{"formula": "B1 MgO", "case": "-2.4% isotropic strain within the (111) plane", "xc": "rigid-ion Morse (force field)", "average volume per atom [Å3/atom]": 9, "measured": "unstrained MgO (Fm-3m): volume = 9.34 Å³/atom (296 K, diffraction)"}
{"formula": "Ru3Al", "sg": "Fm-3m", "xc": "GGA-PBEsol", "magnetic moment per atom [μB per atom]": 0.3}
{"formula": "BeMoO4", "sg": "F-43m", "xc": "PET-OMat-S+D3(BJ) (machine-learned potential)", "average volume per atom [Å3/atom]": 20}
{"formula": "ordered Sc0.25Al0.5Ga0.25N", "sg": "R-3m", "xc": "PET-OMat-S (machine-learned potential)", "formation energy per atom [eV per atom]": -1.1}
{"formula": "BaZn2Si2", "sg": "I4/mmm", "case": "with the lattice vectors of BaMg2Si2", "xc": "DFT-LDA", "average DOS within approximately ±0.2 eV of the Fermi level [states/eV per atom]": 0.229}
{"formula": "TaNi2", "sg": "I4/mmm", "case": "+2% uniaxial strain along [110]", "xc": "GGA-PBEsol", "unit-cell parameter a [Å]": 3.162, "cell length c [Å]": 7.751, "crystal density [g/cm³]": 12.79, "mean distance to the closest neighbouring atom [Å]": 2.558, "minimum distance from Ta to its nearest neighbors [Å]": 2.558, "longest Ta bond length in the first coordination shell [Å]": 2.603, "measured": "unstrained TaNi2 (I4/mmm): a = 3.154, c = 7.905 Å (diffraction)"}
{"formula": "NbCo2Al", "sg": "P4/mmm", "xc": "GGA-PBEsol", "Debye temperature derived from elastic moduli [K]": 509.6}
{"formula": "Na2HgO2", "sg": "I4/mmm", "case": "-4.5% biaxial strain in the (001) plane", "xc": "PBE+D3(BJ)", "electron effective mass m* [m_e]": 0.59}